Computed values

| crystal | symmetry | case | functional | remark | result | observed |
|---|---|---|---|---|---|---|
| body-centered cubic wolfram | - | +1.5% uniaxial strain along [110] | MS2 | - | mean density of states in a window of roughly ±0.2 eV centred on EF 0.451 states/eV per atom; mean Fermi velocity ⟨vF⟩ 8.124 10⁵ m/s; intraband plasma frequency ωp (isotropic average) 7.538 eV; ρ0λ averaged over transport directions 8.437 10⁻¹⁶ Ω m² | W (Im-3m): product of resistivity and mean free path = 10.1 10⁻¹⁶ Ω m² (film, by Fuchs' model, Fuchs-Sondheimer fit of resistivity against thickness); unstrained W (Im-3m): plasma energy = 7 eV (infrared surface-wave interferometry) |
| RhCd | #198 | - | r2SCAN | - | mean density of states in a window of roughly ±0.2 eV centred on EF 0.900 states/eV per atom | - |
| YIrP | #189 | - | vdW-DF-cx | - | mean density of states in a window of roughly ±0.2 eV centred on EF 0.478 states/eV per atom | - |
| Pd₅AgS | #123 | on the lattice of Pd5AgSe | GAM | doubtful | mean density of states in a window of roughly ±0.2 eV centred on EF 0.593 states/eV per atom | - |
| Ge3S2Se3Te | P3m1 | on the lattice of Hf3S2Se3Te | r2SCAN-L | - | mean density of states in a window of roughly ±0.2 eV centred on EF 0.422 states/eV per atom | - |
| Y3Ru2In | P4/mmm | +2% biaxial strain in the (110) plane, other dimensions held | WC | - | mean density of states in a window of roughly ±0.2 eV centred on EF 0.563 states/eV per atom | - |
| MgIn8 | I4/mmm | - | HSE06 | doubtful | mean density of states in a window of roughly ±0.2 eV centred on EF 0.357 states/eV per atom | - |
| TaPd₂P₂ | #164 | - | AM05 | - | mean density of states in a window of roughly ±0.2 eV centred on EF 0.465 states/eV per atom | - |